Experimentally, unstrained LaLuO3 (perovskite, Pnma) has an optical gap of 5.6 eV. We ran HSE06 on lanthanum lutetium oxide (LaLuO$_3$) [P3m1] (ε$_{biax}$ = +0.8% in the (0001) plane) and found that its theoretical E$_g$ is 5.74 eV.
We ran r²SCAN on AgCd2AlTe4 [Pmm2] and found that its theoretical E$_g$ is 0.33 eV.
When Sn$_2$Ge$_2$SeTe$_3$ [Pm] is calculated with HSE06@PBE, the theoretical E$_g$ is 0.49 eV.
We ran revTPSS on MgCdC$_{12}$ [P6/mmm] and found that its theoretical E$_g$ is 0.00 eV.
We ran WC on Mg$_6$CdZnSe$_8$ [Cmmm] (ε$_{biax}$ = +1% in the (100) plane) and found that its theoretical E$_g$ is 0.20 eV.
When In3Al2P2As3 [R3m] is calculated with PBE0, the theoretical E$_g$ is 1.99 eV.
We ran GW (G₀W₀@PBE) on B3As2Sb [P3m1] (-2.4% uniaxial strain along [0001]) and found that its theoretical E$_g$ is 1.25 eV.
We ran PBE on BaPbZr$_2$O$_6$ [Pmm2] (+3% biaxial strain parallel to (001), zero out-of-plane strain) and found that its theoretical E$_g$ is 3.09 eV.
When sodium lanthanum titanate (NaLaTi$_2$O$_6$) [P4/mmm] is calculated with HSE06, the theoretical E$_g$ is 3.48 eV.
We ran PBE on MnCrGe2 [Fm-3m] and found that its theoretical E$_g$ is 0.00 eV.
We ran HSE06 on ScGe$_2$SbTe$_5$ [P3m1] (ε$_{biax}$ = -1.2% in the (0001) plane) and found that its theoretical E$_g$ is 0.66 eV.
When LaY$_4$As$_5$ [R-3m] is calculated with HSEsol, the theoretical E$_g$ is 0.00 eV.
We ran HSE06@PBE on Pb$_2$ZrHfO$_6$ [R3m] (-0.8% uniaxial strain parallel to [0001]) and found that its theoretical E$_g$ is 4.07 eV.
When In$_4$P$_3$As [Cm] (ε$_{biax}$ = -1% in the (010) plane) is calculated with HSE06@PBE, the theoretical E$_g$ is 1.07 eV.
We ran PBEsol on a 2D sheet of HfMoS$_4$ (same cell size and shape as TiMoS$_4$) and found that its theoretical E$_g$ is 0.00 eV.
In the lab, MgSiN2 (Pna21) shows a band gap of 5.6 eV (wurtzite-type superstructure, orthorhombic, powder, X-ray absorption and emission spectroscopy). When orthorhombic magnesium silicon nitride is calculated with HSE06@PBE, the theoretical E$_g$ is 5.50 eV.